Computed values

* Ti2MoSi6 (C222): r²SCAN enthalpy of formation -0.5 eV/atom
* Ti4CN3 (P4/mmm, no. 123): PET-OMat-S (machine-learned potential) enthalpy of formation -1.6 eV/atom
* MoSiC2 (P3m1, no. 156): SevenNet-0 (machine-learned potential) enthalpy of formation 0.2 eV/atom
* InGa3Al2P6 (C2, no. 5): r2SCAN+D3(BJ)-ATM (remark: doubtful: it includes the strain energy of another functional's geometry) enthalpy of formation -0.6 eV/atom
* Ti3Mo3Al2C4 (P3m1, no. 156): GGA-PBE enthalpy of formation -0.6 eV/atom
* LiCoF4 (P21/c): GGA-PBE (remark: not the ground state) enthalpy of formation -2.2 eV/atom
* Pd2Sb2TeSe (P21): GGA-PBEsol enthalpy of formation -0.4 eV/atom
* tetragonal LaC2 (I4/mmm, no. 139): r²SCAN (remark: doubtful: it includes the strain energy of another functional's geometry) enthalpy of formation -0.4 eV/atom [measured: formation enthalpy = -17 kcal/mol (298 K)]
* LiAg3 (P6_3/mmc, no. 194): GGA-PBEsol enthalpy of formation -0.1 eV/atom
* AlTaO4 (I4_1md, no. 109): GGA-PBE (remark: doubtful: it includes the strain energy of another functional's geometry) enthalpy of formation -2.8 eV/atom
* Si2SnGe (Pm): GGA-PBEsol (remark: doubtful: it includes the strain energy of another functional's geometry) enthalpy of formation 0.1 eV/atom
* Hg4SnGeSe8 (C2, no. 5): LDA (remark: doubtful: it includes the strain energy of another functional's geometry) enthalpy of formation -0.2 eV/atom
* hexagonal NiS: GGA-PBE (remark: doubtful: it includes the strain energy of another functional's geometry) enthalpy of formation -0.3 eV/atom [measured: formation enthalpy = -92.8 kJ/mol (NiAs type, 298 K)]
* ReMo2O9 (P-3m1, no. 164): LDA enthalpy of formation -2.2 eV/atom
* Sr3Ti2RuO9 (P-3m1): MACE-MPA-0 (machine-learned potential) enthalpy of formation -2.8 eV/atom
* Ga2InSb3 (P3m1, no. 156): PET-MAD-S 1.6 (machine-learned potential) enthalpy of formation -0.2 eV/atom
* MoTe2 (P21/m): PBE+rVV10L (remark: doubtful: it includes the strain energy of another functional's geometry) enthalpy of formation -0.2 eV/atom [measured: formation enthalpy = -84 kJ/mol (powder, 298.15 K, quoted from O'Hare and Hope)]
* SrAl4 (I4/mmm, no. 139): PET-OMat-S (machine-learned potential) enthalpy of formation -0.2 eV/atom
* W3Mo2Si10 (C2/m, no. 12): PW91 (remark: doubtful: it includes the strain energy of another functional's geometry) enthalpy of formation -0.3 eV/atom
* CsKSBr3I3 (R3m, no. 160): LDA enthalpy of formation -1.1 eV/atom
* SnCuO2 (P4mm, no. 99), two-dimensional structure, 1 layer: SevenNet-0 (machine-learned potential) (remark: doubtful: it includes the strain energy of another functional's geometry) enthalpy of formation -0.9 eV/atom
* zircon-type ZrSiO4: LDA enthalpy of formation -3.6 eV/atom [measured: formation enthalpy = -2033.4 kJ/mol (zircon)]
* Al3PAs2 (I-4m2, no. 119): r2SCAN+D3(BJ) (remark: doubtful: it includes the strain energy of another functional's geometry) enthalpy of formation -0.6 eV/atom
* TiSiN2O (Cc, no. 9): GGA-PBEsol enthalpy of formation -1.8 eV/atom
* Ge2SbGaTe4Se (P3m1): rVV10 enthalpy of formation -0.1 eV/atom
* TiSnSe4 (P2/m, no. 10), two-dimensional structure, 1 layer: r2SCAN+rVV10 (remark: doubtful: it includes the strain energy of another functional's geometry) enthalpy of formation -0.7 eV/atom
* MoReS4 (Cm, no. 8), two-dimensional structure, 1 layer: PBE+D3(BJ) enthalpy of formation -0.6 eV/atom
* W2Mo (P-3m1, no. 164): GGA-PBE (remark: doubtful: it includes the strain energy of another functional's geometry) enthalpy of formation 0.0 eV/atom
* In2SiGeO7 (Imma, no. 74): PBE+D3(BJ) (remark: doubtful: it includes the strain energy of another functional's geometry) enthalpy of formation -2.0 eV/atom
* Cs2PbGeIBr5 (I4mm, no. 107): PET-OMat-S (machine-learned potential) enthalpy of formation -1.3 eV/atom
* TlInV2O6 (R3, no. 146): GGA-PBE (remark: doubtful: it includes the strain energy of another functional's geometry) enthalpy of formation -1.6 eV/atom
* SnGeSSe3 (Pm, no. 6), two-dimensional structure, 1 layer: SCAN (remark: doubtful: it includes the strain energy of another functional's geometry) enthalpy of formation -0.2 eV/atom